First-principles data

compound & space group & system & experiment & functional & remark & result \\
\hline
TmHf3Ni4 & Pm & - & - & r2SCAN & 4f moments left out & total magnetic moment per atom 0.00 Bohr magnetons per atom \\
MnPb8O & Pmmn & - & - & r2SCAN & - & site magnetic moment (max.) 3.49 Bohr magnetons; spontaneous magnetization 0.00 T; abs((N_↑ − N_↓)/(N_↑ + N_↓)) at EF 0.0 %; energy gain of the FM state over the most stable alternative spin configuration -435 meV per magnetic atom \\
VSi2 & I4/mmm & - & - & r2SCAN & - & total magnetic moment per atom 0.00 Bohr magnetons per atom \\
MnF3 & C2/c & - & density 3.701 g/cm³ (monoclinic, VF3 type, powder, 291 K, X-ray diffraction), cohesive energy 4.12 eV per atom (heats of formation) & r²SCAN+rVV10 & - & density 3.84 g/cm^3; formation energy ΔEcp relative to the most competing phases -91 meV per atom; cohesive energy per atom 4.40 eV per atom \\
NiFeSe4 & P21/c & - & - & r2SCAN & - & maximum altermagnetic spin splitting 0.33 eV; average altermagnetic spin splitting 0.046 eV; energy by which the lowest altermagnetic ordering is favored over its best non-AM competitor 55.5 meV per magnetic atom \\
Ti7F27 & C2/m & - & - & r²SCAN+U & - & atomic volume 14.6 A^3/atom \\
LuPd2Al & Fm-3m & - & - & PBE & - & density 9.81 g/cm^3; formation energy ΔEcp relative to the most competing phases 46 meV per atom; cohesive energy per atom 4.64 eV per atom; N(EF) 0.47 per eV per atom \\
KTiCl3 & Pnma & - & - & r²SCAN+U+rVV10 & - & density 2.60 g/cm^3; formation energy ΔEcp relative to the most competing phases -15 meV per atom \\
Ni6Fe3Se4S4 & R3m & - & - & PBE & - & total magnetic moment per atom 0.00 Bohr magnetons per atom \\
RbCaYF6 & F-43m & - & - & HSE06 & - & computed bandgap energy 8.99 eV \\
ThGe & Fm-3m & - & density 9.17 g/cm³ (theoretical) & r2SCAN & - & density 8.95 g/cm^3; formation energy ΔEcp relative to the most competing phases -155 meV per atom; cohesive energy per atom 5.82 eV per atom; N(EF) 0.24 per eV per atom \\
LiNbN2 & Pc & - & - & r²SCAN+rVV10 & - & formation energy -1.11 eV per atom \\
Cr3GaN & P-4m2 & double counting: fixed, kelvin: 600 & - & PBEsol+DMFT at 600 K with a fixed double counting, paramagnetic & - & band gap of the paramagnetic state from DMFT 0.0 eV; m*/m_band (DMFT) 3.2; γ per formula unit (DMFT) 43.5 mJ/(mol K²); largest long-time local moment (z component, paramagnetic DMFT) 1.7 Bohr magnetons; maximum root-mean-square z component of the instantaneous local moment in DMFT 2.66 Bohr magnetons \\
BaAl2TiO6 & C2/m & - & - & HSE06 & - & computed Eg^dir 4.98 eV \\
Na2PtH4 & I4/mmm & - & - & derived from ABINIT (r²SCAN) and from the RPA on formation and cohesion (on PBE's orbitals) & - & RPA correction to the formation energy 0.06 eV per atom \\
IrTeBr & Pmmn & - & - & HSE06 & - & computed bandgap energy 0.15 eV \\
LuGeCl7 & R-3 & - & - & HSEsol & - & formation energy -1.66 eV per atom \\
Ba2Ti2Nb3O9 & P4/mmm & - & - & r2SCAN & - & density 6.37 g/cm^3; formation energy ΔEcp relative to the most competing phases 10 meV per atom; cohesive energy per atom 6.61 eV per atom; N(EF) 0.28 per eV per atom \\
Zr2Nb3Si4 & P2_1/c & - & - & PBEsol & - & computed bandgap energy 0.00 eV \\
LaTaN3 & Pmmm & - & - & r2SCAN & - & total magnetic moment per atom 0.00 Bohr magnetons per atom \\
Li7DyS5 & P2/m & - & - & r2SCAN & 4f levels left out & computed Eg^dir 1.97 eV \\
BeF2 & P-62c & - & BeF2 (P6222): volume 12.43 Å³/atom (diffraction) & r²SCAN+rVV10 & - & atomic volume 11.0 A^3/atom \\
SrPb3 & Pm-3m & - & - & r2SCAN & - & density 9.40 g/cm^3; cohesive energy per atom 3.01 eV per atom; N(EF) 0.25 per eV per atom \\
Ag3AsSe3 & R3c & - & formation enthalpy -102 kJ/mol (at 298 K, by electromotive force measurements) & PBE & - & formation energy -0.10 eV per atom \\
bcc Cr & - & - & bulk modulus 162 GPa (bcc, single crystal, 300 K, adiabatic) & PBE & - & compression modulus 186 GPa \\
Cs2Cu3O4 & R-3m & - & - & r2SCAN & the magnetic order is undecided & site magnetic moment (max.) 0.57 Bohr magnetons; spontaneous magnetization 0.21 T; energy gain of the FM state over the most stable alternative spin configuration 0.0 meV per magnetic atom \\
Ba2EuNbO6 & I4/m & - & Ba2EuNbO6 (Fm-3m): density 6.75 g/cm³ & r2SCAN & - & density 6.61 g/cm^3; formation energy ΔEcp relative to the most competing phases -43 meV per atom; cohesive energy per atom 6.16 eV per atom \\
Re2BeSi3 & C2 & - & - & r2SCAN & - & density 10.51 g/cm^3; cohesive energy per atom 5.86 eV per atom \\
MgNb2Co3Sb3 & P3m1 & - & - & PBE & - & atomic volume 17.9 A^3/atom \\
LiLu2RuO6 & P21/c & - & - & r2SCAN & - & atomic volume 10.9 A^3/atom \\
RbFeF4 & P4/mbm & - & - & r²SCAN+U & - & formation energy -2.83 eV per atom \\
ordered MnSe0.5S0.5 & I-42d & - & - & r²SCAN+rVV10 & - & density 4.05 g/cm^3; formation energy ΔEcp relative to the most competing phases 14 meV per atom; cohesive energy per atom 4.18 eV per atom \\